First-principles data

formula  symmetry  system  method  remark  top zone-centre optical mode [1/cm]  measured
SnSiO₄  Cmmm, orthorhombic  ε_biax = +1.5% in the (001) plane, all other strains zero  PBE  without LO-TO splitting  763  -
Al₃P₂As  I4̄m2, tetragonal  -  GFN1-xTB (tight binding)  without LO-TO splitting  406  -
InAlSb₂  P4̄m2, tetragonal  [001], [110] shear strain component = +4.5%  PET-MAD-S 1.6 (machine-learned potential)  without LO-TO splitting  309  -
HfNF  F4̄3m, cubic  -  PET-MAD-S 1.6+D3(BJ) (machine-learned potential)  without LO-TO splitting  571  -
Mg₇La  P4/mmm, tetragonal  ε_biax = +2% in the (001) plane, all other strains zero  PBEsol  without LO-TO splitting  226  -
GeSi₂O₆  C2, monoclinic  uniaxial strain ∥ [001]: +1%  PBE  without LO-TO splitting  1085  -
NaNO2  Imm2  -1.6% uniaxial strain along [001]  MACE-MPA-0+D3(BJ) (machine-learned potential)  without LO-TO splitting  1331  unstrained NaNO2 (Imm2): highest zone-centre phonon = 1327 cm⁻¹ (powder, Raman)
GaAlN2  P3m1  -1.5% uniaxial strain along [0001]  PET-OMat-S (machine-learned potential)  without LO-TO splitting  702  -
Mg₄SSeTe₂  P4̄2m, tetragonal  (001) in-plane biaxial strain of +0.5%  PBEsol  without LO-TO splitting  307  -
t-Te  -  uniaxially strained by +3.6% along [0001], zero transverse strain  SevenNet-l3i5+D3(BJ) (machine-learned potential)  doubtful: it relaxed to a cell whose proportions differ from the given one's by over 8%; without LO-TO splitting  86  unstrained Te (trigonal, P3121): highest zone-centre phonon = 140 cm⁻¹ (300 K, Raman scattering)
C  Fd-3m  -  PET-OMat-S (machine-learned potential)  without LO-TO splitting  1245  highest zone-centre phonon = 1332 cm⁻¹ (diamond, single crystal, Raman)
beta-Ge3N4  P63/m  -  LDA  without LO-TO splitting  909  Ge3N4 (Fd-3m): highest zone-centre phonon = 856 cm⁻¹ (powder, Raman spectroscopy)
PtCo₂GaAl₂  Cmmm, orthorhombic  -  PET-OMat-S (machine-learned potential)  without LO-TO splitting  366  -
YInGa₂O₆  P3̄m1, trigonal  -  PBEsol  without LO-TO splitting  677  -
MoSSe  -  sheet, +1% biaxial strain in its plane  Stillinger-Weber (force field)  without LO-TO splitting  490  -
ScAlO₃  Cm, monoclinic  -  PBEsol  without LO-TO splitting  784  -
In₃GaP₄  Amm2, orthorhombic  [100], [010] shear strain component = +1.12%  PBEsol  without LO-TO splitting  339  -
LiFeNbO₄  Imma, orthorhombic  -  PET-OMat-S (machine-learned potential)  without LO-TO splitting  652  -
L12 PdCu3  Pm-3m  -1% biaxial strain in the (001) plane  PBEsol  without LO-TO splitting  256  -
ReSSe  -  sheet  PET-MAD-S 1.6 (machine-learned potential)  without LO-TO splitting  331  -
MoSnSe₄  Imma, orthorhombic  -  MACE-MPA-0 (machine-learned potential)  without LO-TO splitting  189  -
rock salt VC  -  ε_biax = +1.6% in the (001) plane, all other strains zero  PBEsol  without LO-TO splitting  566  -
CdZnO₂  P3m1, trigonal  20 GPa  PET-OMat-S+D3(BJ) (machine-learned potential)  without LO-TO splitting  658  -
wurtzite InAs  P63mc  +1.5% shear strain between [1-100] and [11-20]  GFN1-xTB (tight binding)  without LO-TO splitting  232  InAs (P63mc): highest zone-centre phonon = 217.2 cm⁻¹ (nanostructure, 78 K, Raman scattering)